{"compound": "CoAuO2", "space_group": "P63/mmc", "method": "HSE06 hybrid DFT", "calculated min. direct gap [eV]": 2.43}
{"compound": "Li5AlSe4", "space_group": "P-42m", "method": "HSE06 hybrid DFT", "calculated min. direct gap [eV]": 3.30, "calculated band gap including spin-orbit coupling [eV]": 3.15, "experiment": "Li5AlSe4 (monoclinic Li5GaS4-type, P21/m): band gap 3.65 eV (powder, diffuse reflectance spectroscopy)"}
{"compound": "ZnNi2GeO5", "space_group": "P63/mmc", "method": "r2SCAN+U", "calculated min. direct gap [eV]": 1.48}
{"compound": "CaBi(PO4)Cl2", "space_group": "P-1", "method": "HSE06 hybrid DFT", "calculated min. direct gap [eV]": 4.73}
{"compound": "Hg2Cd3SeS4", "space_group": "I-4m2", "method": "HSE06 hybrid DFT", "calculated min. direct gap [eV]": 1.04}
{"compound": "LiAgBeAl2S5", "space_group": "P21", "method": "r2SCANh", "calculated min. direct gap [eV]": 4.15, "calculated band gap including spin-orbit coupling [eV]": 4.14, "mass per unit volume [g/cm3]": 2.94, "energy relative to the most stable decomposition products [meV atom⁻¹]": 46}
{"compound": "Ni2Mo3O8", "space_group": "P63mc", "method": "HSE06 hybrid DFT", "calculated min. direct gap [eV]": 2.86, "mass per unit volume [g/cm3]": 6.30}
{"compound": "germanium nitride (Ge3N4)", "space_group": "I-43d", "method": "r2SCAN meta-GGA", "calculated min. direct gap [eV]": 2.45}
{"compound": "cotunnite hafnium oxide", "method": "HSE06 hybrid DFT", "calculated min. direct gap [eV]": 4.98, "experiment": "HfO2 (monoclinic, P21/c): smallest direct gap 5.61 eV (powder, 300 K, diffuse reflectance)"}
{"compound": "LiSrLa5Mo2Tc3O18", "space_group": "P1", "method": "HSE06 hybrid DFT", "calculated min. direct gap [eV]": 1.91, "mass per unit volume [g/cm3]": 6.84, "energy relative to the most stable decomposition products [meV atom⁻¹]": 38}
{"compound": "Rb8Cu3Pd9S16", "space_group": "P2/m", "method": "HSE06 hybrid DFT", "calculated min. direct gap [eV]": 1.52}
{"compound": "Li2HfTeO6", "space_group": "R3", "method": "HSE06 hybrid DFT", "calculated min. direct gap [eV]": 5.23, "calculated band gap including spin-orbit coupling [eV]": 5.06, "experiment": "band gap 3.98 eV (powder)"}
{"compound": "CsTl2Fe3O6", "space_group": "P321", "method": "HSE06 hybrid DFT", "calculated min. direct gap [eV]": 3.56}
{"compound": "Na2Se2O7", "space_group": "Fdd2", "method": "HSE06 hybrid DFT", "calculated min. direct gap [eV]": 5.50, "mass per unit volume [g/cm3]": 3.20, "energy relative to the most stable decomposition products [meV atom⁻¹]": -3}
{"compound": "NaMgScWO6", "space_group": "R3", "method": "r2SCAN meta-GGA", "calculated min. direct gap [eV]": 3.58}
{"compound": "Ba4Bi2O9", "space_group": "P21/c", "method": "HSE06 hybrid DFT", "calculated min. direct gap [eV]": 1.68}